Calculated properties

BLYP gives orthorhombic palladium disulfide (remark: it relaxed far from the starting structure) a ΔEf of -0.3 eV per atom. Experiment gives PdS2 (Pbca) a formation enthalpy of -81 kJ/mol (298 K, thermochemical tables).

BEEF-vdW gives Tl3AsS4 in Pnma a ΔEf of -0.4 eV per atom.

PBE0 predicts that D019 Mn3Ge has a ΔEf of -0.1 eV per atom.

BLYP predicts that CrB-type ZrNi has a ΔEf of -0.5 eV per atom. In the lab, it shows a formation enthalpy of -97.1 kJ/mol, or -0.503 eV/atom (powder, calorimetry).

r2SCAN+rVV10 gives tetragonal tungsten disilicide in I4/mmm a ΔEf of -0.3 eV per atom. As measured, it has a formation enthalpy of -92 kJ/mol (MoSi2-type, C11b, 298 K).

r2SCAN+D4 gives CeSn3 in Pm-3m a ΔEf of -0.6 eV per atom. In the lab, CeSn3 (Pm-3m) shows a formation enthalpy of -234.4 kJ/mol (powder, direct calorimetry).

hybrid DFT (HSE06) predicts that monoclinic barium orthotitanate has a ΔEf of -3.1 eV per atom. Experiment gives Ba2TiO4 (P21/c) a formation enthalpy of -2243 kJ/mol.

MACE-MPA-0 (a learned potential that was trained on PBE), at its own relaxed structure and not DFT's gives rocksalt chromium mononitride a ΔEf of -0.3 eV per atom. In experiments on it, the formation enthalpy is -117 kJ/mol (298 K, Kubaschewski thermochemical tables).

vdW-DF-cx predicts that rocksalt lithium iodide has a ΔEf of -1.2 eV per atom. Experimentally, LiI (Fm-3m) has a formation enthalpy of -271 kJ/mol (cubic).

revTPSS gives A15 Nb3Ir a ΔEf of -0.4 eV per atom.

HSEsol gives CaZn2P2 in P-3m1 a ΔEf of -0.8 eV per atom.

DFT-PBEsol gives ZnTa2O6 (zinc tantalate) in P4_2/mnm a ΔEf of -2.6 eV per atom.

optB86b-vdW gives LiYF4 in I41/a a ΔEf of -3.9 eV per atom.

r2SCAN+D4 gives RbBO2 in R-3c a ΔEf of -2.5 eV per atom. In experiments on it, the formation enthalpy is -232 kcal/mol (298 K).

BEEF-vdW gives perovskite barium zirconium sulfide in Pnma a ΔEf of -1.9 eV per atom.

optB88-vdW gives Li2In2GeSe6 in Cc a ΔEf of -0.7 eV per atom.